Computed values

When unstrained MnS (α, Fm-3m) is measured, the ordered moment is 5 μB (for Mn, 4.2 K). According to revPBE, α-MnS (Fm-3m) (-1.2% biaxial strain in the (001) plane) (remark: not the ground state) has a density of states within about 0.2 eV of the Fermi level of 0.500 states/eV per atom, a mean Fermi velocity of 5.530 10⁵ m/s, a spin polarisation near the Fermi level of -2.64 % and a largest spin moment on one atom of 4.120 μB.
At the DFT-PBEsol level, BiBaO2Br (I4mm, #107) (+1% uniaxial strain along [110]) shows a volume of 22.4 Å³ per atom.
At the r2SCAN+D3(BJ) level, Ga3In2N2As3 (Imm2, #44) shows a volume of 19.3 Å³ per atom.
According to DFT-PBEsol, hexagonal-diamond germanium (P63/mmc, #194) (+0.75% biaxial strain in the (0001) plane) has a theoretical band gap of 0.00 eV.
According to PET-OMat-S (machine-learned potential), Ga2AlN3 (Imm2, #44) has a volume of 11.4 Å³ per atom.
Experiment gives C (Fd-3m) an electron mass of 0.386 m_e (diamond, single crystal, conductivity, time-resolved cyclotron resonance). According to PBEsol+D3, C (Fd-3m) has an electron effective mass of 0.39 electron masses.
According to DFT (r2SCAN), PtCoSi2 (Pm, #6) (at 3 GPa) has a theoretical band gap of 0.00 eV.
According to r2SCAN+D3(BJ), ZnSnCd2O4 (Pm, #6) (remark: doubtful: the gap is so narrow that the bands may be inverted) has a hole mass (harmonic mean over directions) of 0.465 m_e.
According to DFT (r2SCAN), CaI2 (Pnnm) (-0.8% uniaxial strain along [010]) has a volume of 41.7 Å³ per atom.
According to DFT-PBE, Sc2YLaO6 (P-3m1, #164) (+1% biaxial strain in the (10-10) plane) has a hole mass (harmonic mean over directions) of 1.640 m_e, an energy relative to the unstrained cell of 1.653 meV/atom and a mean in-plane stress, positive in tension of 2.039 GPa.
At the DFT-PBE level, Zn5Mg2STe6 (R3m, #160) shows an electron effective mass of 0.16 electron masses.
According to DFT (r2SCAN), FeCo (Pm-3m, #221) has an elastic Debye temperature of 549.2 K.
At the MACE-MPA-0 (machine-learned potential) level, Ni3Pt2Co (Cm, #8) shows a lowest optical phonon at the zone centre (negative if imaginary) of 94.72 cm⁻¹.
According to DFT-PBE, Al2InP3 (Cmc21, #36) has a hole mass (harmonic mean over directions) of 0.358 m_e.
At the DFT-PBEsol level, ScTaO4 (scandium orthotantalate) (Cmmm, #65) (remark: doubtful) shows an electron effective mass of 0.82 electron masses.
At the hybrid DFT (HSE06) level, spinel cadmium selenochromite (Fd-3m, #227) (+2% uniaxial strain along [111]) shows a largest spin moment on one atom of 3.200 μB.
According to rev-vdW-DF2, an ultrathin sheet of PtSnSe4 has an ionization energy of 5.61 eV.
As measured, WSe2 (2H, P63/mmc) at ambient pressure has a = 3.286 Å. As measured, WSe2 (hexagonal, P63/mmc) at ambient pressure has a density of 9 g/cm³. According to PBE+D3(BJ), 2H-tungsten(IV) selenide (at 1.5 GPa) has a lattice constant a of 3.263 Å, a lattice constant c of 12.58 Å, a density of 9.789 g/cm³, a mean distance to the nearest neighbour of 2.528 Å, a shortest distance from Se to its first shell of neighbours of 2.528 Å and a longest distance from Se to its first shell of neighbours of 2.528 Å.
According to GW (G₀W₀@PBE), GeSi3 (R3m, #160) (-1.5% biaxial strain in the (0001) plane) has a theoretical smallest direct gap of 1.898 eV.
In the lab, unstrained PbSnO3 (Fd-3m) shows a band gap of 2.8 eV (powder, UV-vis diffuse reflectance). At the DFT-PBEsol level, PbSnO3 (lead metastannate) (Amm2, #38) (+0.75% biaxial strain in the (010) plane) shows a theoretical smallest direct gap of 2.035 eV.
According to DFT (LDA), GaYScN3 (C2/c, #15) has a theoretical band gap of 0.90 eV.
At the PET-OMAD-S (machine-learned potential) level, Ga3PAs2 (P3m1) shows a volume of 21.8 Å³ per atom.
According to DFT (r2SCAN), LaGe (lanthanum monogermanide) (Cmcm, #63) has a density of states within about 0.4 eV of the Fermi level of 0.754 states/eV per atom.
According to MACE-MPA-0 (machine-learned potential), MnNbP (Pnma, #62) (-3% uniaxial strain along [010]) has a volume of 13.1 Å³ per atom.
According to SevenNet-l3i5 (machine-learned potential), Ti2HfSr3O9 (P4/mmm, #123) (+2% biaxial strain in the (001) plane, other dimensions held) has an energy relative to the unstrained cell of 12.54 meV/atom and a mean in-plane stress, positive in tension of 7.389 GPa.
According to DFT (LDA), ZnMg3S4 (P4/mmm, #123) has a formation energy of -1.35 eV per atom.
Measurements on Se (P3221) at ambient pressure find a volume of 27.10 Å³/atom (diffraction). At the PBE+D3(BJ) level, Se (elemental selenium) (P3121, #152) (at 1 GPa) shows a volume of 23.3 Å³ per atom.
According to GW (G₀W₀@PBE), ZrSiO4 (F-43m) has a theoretical smallest direct gap of 6.918 eV.
At the PBE+D3(BJ) level, CdZnO2 (P-4m2) (remark: doubtful: it includes the strain energy of another functional's geometry) shows a formation energy of -1.17 eV per atom.
At the PBE+D3 level, InB2P3 (R3, #146) shows a hole mass (harmonic mean over directions) of 0.348 m_e.
According to PET-MAD-S 1.6 (machine-learned potential), Au4NI (I-4m2, #119) has a volume of 20.0 Å³ per atom.
At the GLLB-SC level, GaAlCdS4 (P2, #3) (+1% uniaxial strain along [100]) shows a theoretical band gap of 4.08 eV.